DFT results

GGA-PBEsol predicts that Li2MgIn [Fm-3m] has a V/N of 18.3 Å3/atom. GGA-PBEsol predicts that Ru8CuAl7 [I4/mmm, tetragonal] (ε_biax = +1.5% in the (001) plane, all other strains zero) has a calculated band-gap energy of 0.00 eV. GGA-PBEsol gives Ni7Ru [Fm-3m] (remark: doubtful) an electronic DOS in a window of about ±0.2 eV centered on the Fermi energy of 1.785 states/eV per atom. PET-OMAD-S (machine-learned potential) predicts that LuLa4Sc3Si4 [C2/m, monoclinic] (uniaxial strain ∥ [001]: +0.5%) has an E(ε) − E(0) of 0.167 meV per atom and a uniaxial stress (tension positive) of 0.428 GPa. GGA-PBEsol gives NaCl-type scandium antimonide a V/N of 24.4 Å3/atom. Measurements on ScSb (Fm-3m) find a volume of 25.05 Å³/atom (diffraction). optB88-vdW predicts that TiHfSe4 [P-3m1, trigonal] (remark: doubtful) has an electronic DOS in a window of about ±0.2 eV centered on the Fermi energy of 0.163 states/eV per atom. GGA-PBEsol gives MnNi3O4 [P2/m, monoclinic] (ε_biax = +2% in the (001) plane, all other strains zero) a magnetic moment per atom of 0.00 μB per atom. GGA-PBEsol gives CaSnS2 [R-3m, rhombohedral] a D_calc of 3.945 g/cm^3, an average nearest-neighbor distance of 2.843 Å, a length of lattice vector a of 4.027 Å, a cell parameter along the c axis of 20.05 Å and a mean bond length between the Sn site and its 6 nearest neighbours of 2.904 Å. GGA-PBE gives YMnB3C [Pbam] a V/N of 9.2 Å3/atom. HSE06@PBE predicts that GaAlAsSb [R3m, rhombohedral] (uniaxial strain ∥ [0001]: +2%) has a calculated minimum direct band gap of 0.930 eV. PBE+D4 gives Ga4TeSe3 [P3m1, trigonal] (under uniaxial strain of +1.5% in the [1-100] direction, other dimensions fixed) (remark: doubtful: the gap is so narrow that the bands may be inverted) a harmonic average of the effective mass of holes over crystal directions of 0.114 m_0. GGA-PBE predicts that GeSi2C3 [P3m1, trigonal] has an electronic DOS in a window of about ±0.2 eV centered on the Fermi energy of 0.232 states/eV per atom. GGA-PBEsol gives WCo2 [I4/mmm] a formation energy from the elements of 0.12 eV per atom. GGA-PBEsol gives CoZnAsBr [R3m] a D_calc of 5.927 g/cm^3, an average nearest-neighbor distance of 2.313 Å, a length of lattice vector a of 3.503 Å, a cell parameter along the c axis of 22.08 Å and a mean bond length between the Co site and its 3 nearest neighbours of 2.242 Å. GGA-PBEsol gives Ag2Al3 [P-3m1, trigonal] an electronic DOS in a window of about ±0.2 eV centered on the Fermi energy of 0.320 states/eV per atom. LAK predicts that Mo3Co3Ge2Si [P-6, hexagonal] has an electronic DOS in a window of about ±0.2 eV centered on the Fermi energy of 0.957 states/eV per atom. GGA-PBE predicts that Ti2HgC2 [P4mm, tetragonal] has a V/N of 17.2 Å3/atom. GGA-PBEsol gives Li18Sn5Si3 [P3m1, trigonal] (remark: doubtful: it includes the strain energy of another functional's geometry) a formation energy from the elements of -0.33 eV per atom. r²SCAN gives Zr3Ti4N7 [C2/m, monoclinic] an electronic DOS in a window of about ±0.4 eV centered on the Fermi energy of 0.405 states/eV per atom. r²SCAN predicts that MgCdZn8Se10 [P3m1, trigonal] (ε_biax = +3% in the (10-10) plane, all other strains zero) has an average nearest-neighbor distance of 2.513 Å, a minimum distance from Se to its nearest neighbors of 2.501 Å and a longest center-to-vertex distance in the Se coordination polyhedron of 2.715 Å. PET-OMat-S (machine-learned potential) predicts that Cd2ZnS3 [Imm2, orthorhombic] (pressurized to 3 GPa) has a V/N of 22.9 Å3/atom. optB88-vdW gives post-perovskite calcium iridate (pressurized to 12 GPa) (remark: doubtful) a V/N of 10.8 Å3/atom. As measured, CaIrO3 (Cmcm) at ambient pressure has a volume of 11.31 Å³/atom (293 K, diffraction). GFN1-xTB (tight binding) predicts that In3P2As [Imm2, orthorhombic] (uniaxial strain ∥ [100]: +3%) has a V/N of 27.2 Å3/atom. r²SCAN predicts that Al4PAs2Sb [P3m1] (on the lattice of Ga4PAs2Sb) has an incompressibility of 75 GPa. MACE-MPA-0 (machine-learned potential) predicts that SrPbHf2O6 [Pmm2] (-1.5% biaxial strain in the (001) plane) has a V/N of 14.2 Å3/atom. MACE-MPA-0 (machine-learned potential) gives HfZrSiO6 [P3m1, trigonal] (remark: without LO-TO splitting) a highest-frequency Γ mode without LO–TO splitting of 794 cm⁻¹. GGA-PBEsol predicts that ZrTiSi2 [Pmmm, orthorhombic] (remark: without LO-TO splitting) has a highest-frequency Γ mode without LO–TO splitting of 374 cm⁻¹. GGA-PBE predicts that a nanosheet of HfSnSe4 (in the HfSnS4 lattice) has an average nearest-neighbor distance of 2.677 Å, a thickness excluding van der Waals radii of 3.301 Å and a mean bond length between the Se site and its 3 nearest neighbours of 2.694 Å. GGA-PBE gives CdHgS2 [R3m] (on the lattice of MgHgS2) (remark: doubtful: the gap is so narrow that the bands may be inverted) an effective mass of electrons of 0.03 m_0. DFT-LDA predicts that trigonal yttrium oxysulfide (ε_biax = -1% in the (11-20) plane) has a calculated band-gap energy of 2.79 eV. As measured, unstrained Y2O2S (P-3m1) has a band gap of 4.8 eV. GGA-PBEsol predicts that HfZrO4 (HZO) [P-4m2, tetragonal] has a formation energy from the elements of -3.59 eV per atom. GGA-PBEsol gives HfSi5N8 [R-3m] (remark: doubtful: it includes the strain energy of another functional's geometry) a formation energy from the elements of -1.06 eV per atom.